[DFT-PBEsol] V (space group Pm-3n): mean atomic volume = 13.2 Å³/atom [lab value: V (Im-3m): volume 13.82 Å³/atom (diffraction)]
[MACE-MPA-0 (machine-learned potential)] ordered HgS0.25Se0.75 (space group C2/m): mean atomic volume = 24.0 Å³/atom
[HSE06+BSE] lutetium aluminum hydride (LuAlH6) (space group R-3m), under 8 GPa pressure: RI at 589 nm (incl. excitons) = 2.795
[r²SCAN+rVV10] Sn4C2TeSe (space group P-6m2): density of states N(E) averaged over approximately EF ± 0.2 eV = 0.387 states/eV per atom